an optimally tuned hybrid (PBE-based) predicts that ZrICl (space group C2/m) has a tuned fraction of short-range exact exchange of 7.0 % and a spread of the Wannier function used for tuning of 7.25 Å².

r2SCAN+rVV10 predicts that Cs2WBr6 (space group I4/mmm) has a volume of 33.6 Å³ per atom. Experimentally, Cs2WBr6 (Fm-3m) has a volume of 34.34 Å³/atom (diffraction).

the learned potential PET-OMATPES, at its own relaxed structure and not DFT's gives rhombohedral CaHfNi2Sb2 (space group R3m, #160) an average atomic volume at the MLIP-relaxed geometry of 20.29 Å³ per atom, a formation energy E_f from a purely MLIP-based relaxation of -0.758 eV atom⁻¹ and a ML-predicted energy above hull at the ML-relaxed geometry of 4 meV atom⁻¹.

HSEsol predicts that trigonal Na2SnTe2 (space group P-3m1, #164) has a calculated minimum direct band gap of 1.87 eV, a calculated density of 4.48 g/cm³ and an E_hull (compound itself excluded from the hull) of 79 meV atom⁻¹.